compound, space group, case, lab value, functional, remark, result
Mo2TiSi3, #38, uniaxial strain ∥ [010]: +1.5%, -, MS-PBEl, -, volume 14 Å³/atom
Rb2MnI5Br, #107, -, -, LDA, doubtful: it includes the strain energy of another functional's geometry, energy of formation -1.2 eV/atom
Ru3Rh2Pt, #156, -, -, HSE06, -, energy of formation 0.1 eV/atom
half-Heusler ZrRhBi, -, -, -, r2SCAN, -, mean electron mass 1.53 m_e
BePbSb2, #122, -, -, HSEsol, -, density of states within about 0.2 eV of the Fermi level 0.040 states/eV per atom
SrAl2O4, #5, +0.75% isotropic strain within the (010) plane, unstrained SrAl2O4 (P21): optical gap 6.5 eV (onset of fundamental absorption in VUV spectra), MGGAC, -, theoretical band gap 5.2 eV
SrAu2SiSSe3, P1, -, -, PBEsol, -, lowest optical phonon at the zone centre (negative if imaginary) 25.91 cm⁻¹
PdTl2Br6, #225, -, -, PBEsol, -, volume 29 Å³/atom
NaLi2LaP2, P-3m1, -, -, PBEsol, -, energy of formation -0.9 eV/atom
RuIr5, #65, +3% isotropic strain within the (001) plane, -, WC, -, density of states within about 0.2 eV of the Fermi level 0.945 states/eV per atom
Na2ScInI4Br2, #2, -, -, PBEsol, -, theoretical band gap 1.7 eV
KNaTiF6, #149, +2% isotropic strain within the (10-10) plane, -, r2SCAN, -, theoretical band gap 5.6 eV
Mo2NiRh, #25, -, -, RPA@r2SCAN, doubtful: it includes the strain energy of another functional's geometry, energy of formation -0.1 eV/atom
MnCo3Ni, Cm, -, -, MEAM (force field), -, shear modulus (Hill average) 73.91 GPa; Young's modulus (Hill average) 196.1 GPa; highest zone-centre vibration of the computed cell 285.5 cm⁻¹; energy of mixing from MnNi4 and MnCo4 in the I4/m structure -6.804 meV/atom; Poisson's ratio (Hill average) 0.327; longitudinal speed of sound in a polycrystal 5.773 km/s
trigonal LiNbO3, -, -0.5% isotropic strain within the (0001) plane, "unstrained LiNbO3 (R3c): volume 10.62 Å³/atom (293 K, diffraction)", r2SCAN+rVV10, -, volume 10 Å³/atom
PbHfO3, #160, -0.75% isotropic strain within the (0001) plane, "unstrained PbHfO3 (perovskite, Pbam): band gap 3.4 eV (optical measurement)", N12-SX, -, theoretical smallest direct gap 4.334 eV
Ti3RhAl3Sn2, #189, using the Sc3RhAl3Sn2 cell parameters, -, PBEsol+SOC, -, theoretical band gap 0.0 eV
AgInSe2, #166, -, -, optB88-vdW, -, density of states within about 0.2 eV of the Fermi level 0.344 states/eV per atom; mean Fermi velocity 4.008 10⁵ m/s
Mo3S4SeTe, #8, under 6 GPa pressure, -, HSE06+D3(BJ), -, theoretical band gap 1.0 eV
Zr2SSe2Te, Pm, +1.6% uniaxial strain along [001], -, HSE12, -, theoretical smallest direct gap 0.801 eV
Sc2InGaN4, Cmmm, -, -, r2SCAN, -, longest distance from Sc to its first shell of neighbours 2.276 Å
InNiSb, #216, -, -, vdW-DF3-opt2, -, lowest optical phonon at the zone centre (negative if imaginary) 137.1 cm⁻¹
Pb2Cd2SSe3, #6, -, -, mTASK, -, hole mass (harmonic mean over directions) 0.584 m_e
MgCdHg2S4, I-42m, -, -, LDA, -, mean electron mass 0.07 m_e
CaScAs, #129, -, -, LAK, -, energy of formation -1.0 eV/atom
Mg2Cd2Se3S, #44, -, -, PBEsol, -, energy of formation -0.9 eV/atom
Cu4Ta3NbO12, #5, -, -, PBEsol, -, transverse speed of sound in a polycrystal 2.016 km/s; elastic Debye temperature 278.8 K
Au2CuSbSe4, I-42m, -, -, r2SCAN+D4, -, volume 25 Å³/atom
SbOBr, #129, -, -, HSE06, doubtful: it relaxed to a cell whose proportions differ from the given one's by over 8%, theoretical band gap 2.5 eV
KNbSe3, R-3, -, -, MACE-MPA-0 (machine-learned potential), doubtful, volume 32 Å³/atom
Zr6PtPd, Pm-3, -, -, EAM (force field), -, lowest optical phonon at the zone centre (negative if imaginary) 51.65 cm⁻¹
SrCdSn2O6, #146, -, -, r2SCAN, -, energy of formation -2.0 eV/atom